Q: What does DFT (PBE) give for HoZrS2 (R-3m, #166)?
A: The volume is 19.2 Å³/atom.

Task: estimate the r2SCAN meta-GGA result for Cs6NaSbTe (P-6, #174).
Answer: volume 61.2 Å³/atom

Q: What does r2SCAN+rVV10 give for BaZnSe2 (Pnma, #62)?
A: The volume is 27.8 Å³/atom.

Task: estimate the DFT (PBE) result for Ni12GaSi6 (R-3m, #166).
Answer: volume 12.6 Å³/atom

Task: estimate the r2SCAN+rVV10 result for RbCdHfF7 (Cmcm, #63).
Answer: volume 15.8 Å³/atom

Task: estimate the r2SCAN+U result for NaLa2FeO6 (R-3, #148).
Answer: volume 12.3 Å³/atom

Q: What does DFT (PBE) give for Rb2CuF6 (I4/mmm, #139)?
A: The volume is 18.3 Å³/atom.

Task: estimate the r2SCAN meta-GGA result for Cs2KPdF6 (I4/mmm, #139).
Answer: volume 19.1 Å³/atom

Q: What does r2SCAN+U give for LiFeO2 (P4/mmm, #123)?
A: The volume is 8.6 Å³/atom.

Q: What does r2SCAN meta-GGA give for Sr2SiO4 (P21/m) (no spin)?
A: The volume is 14.8 Å³/atom.

Task: estimate the r2SCAN meta-GGA result for Ca2Ir3Ga (P63/mmc).
Answer: volume 17.8 Å³/atom

As measured, LaIrSi (P213) has a volume of 21.47 Å³/atom (diffraction).
Q: What does DFT (PBE) give for LaIrSi (P213, #198)?
A: The volume is 22.1 Å³/atom.

Q: What does r2SCAN meta-GGA give for Lu2B4O8(C2O4) (C2, #5)?
A: The volume is 11.7 Å³/atom.

Q: What does r2SCAN+D3 give for CuNCl (P3m1, #156)?
A: The volume is 19.3 Å³/atom.

Q: What does r2SCAN+rVV10 give for Sr2N (R-3m, #166)?
A: The volume is 29.3 Å³/atom.

Q: What does DFT (PBE) give for Al3BC3 (P63/mmc, #194)?
A: The volume is 11.6 Å³/atom.